AgSbO3 (space group Fd-3m) (on the r2SCAN structure) was studied in B3LYP, where its calculated electronic band gap equals 2.37 eV. As measured, it has a band gap of 2.3 eV (powder, spectroscopic ellipsometry).